Within PBE, GeSi3O8 (C2/m) (+2% uniaxial strain along [001], other dimensions held) is found to have a calculated lowest direct bandgap of 3.554 eV.
titanium orthosilicate (Cmmm, no. 65) was studied in r²SCAN, where its V/N equals 9.1 Å3/atom.
Within r²SCAN, YSc<sub>2</sub>AlN<sub>4</sub> (P2/m, no. 10) is found to have a V/N of 11.6 Å3/atom.
Pb<sub>2</sub>SSe (Pmm2, no. 25) was studied in PET-MAD-S 1.6 (machine-learned potential) (remark: without LO-TO splitting), where its highest optical phonon frequency at Γ equals 83 cm⁻¹.
GeSi<sub>6</sub>C<sub>7</sub> (R3m, no. 160) was studied in rev-vdW-DF2, where its lattice parameter a equals 2.843 angstrom, its unit-cell parameter c equals 67.00 angstrom, its mass density equals 3.454 g/cm³ and its avg. NN distance r<sub>NN</sub> equals 1.788 angstrom.
Within GFN1-xTB (tight binding), bcc palladium is found to have a V/N of 15.8 Å3/atom. In experiments on Pd (Fm-3m), the volume is 14.71 Å³/atom (diffraction).
TiPI (P3m1, no. 156) was studied in vdW-DF2, where its directional harmonic mean hole mass ⟨1/m<sub>h</sub>*⟩⁻¹ equals 0.538 mₑ, its G<sub>VRH</sub> equals 15.53 GPa, its aggregate Young's modulus Y (VRH) equals 39.40 GPa, its second-order elastic constant C<sub>11</sub> equals 86.75 GPa and its second-order elastic constant C<sub>12</sub> equals 23.27 GPa.
FeMn<sub>2</sub>CSn (P4/mmm, no. 123) (at 4 GPa) was studied in PBE, where its V/N equals 11.5 Å3/atom.
Ba<sub>2</sub>ZrVS<sub>6</sub> (P-3m1, no. 164) (ε<sub>biax</sub> = +0.75% in the (11-20) plane) was studied in PBE, where its V/N equals 24.4 Å3/atom.
Pb<sub>2</sub>TaSnO<sub>6</sub> (P4/mmm, no. 123) (at 2.5 GPa) was studied in LDA, where its electronic density of states near the Fermi level (within about 0.2 eV) equals 0.291 states/eV per atom.
Within PBEsol, Cu<sub>2</sub>SeTe (P-6m2, no. 187) (under uniaxial strain of +0.8% in the [0001] direction) is found to have a V/N of 18.1 Å3/atom.
Si<sub>5</sub>C<sub>4</sub>Ge (I-4m2, no. 119) (under uniaxial strain of +1.5% in the [001] direction) was studied in PBEsol, where its strain energy equals 2.167 meV atom⁻¹ and its uniaxial tensile stress (negative in compression) equals 2.974 GPa.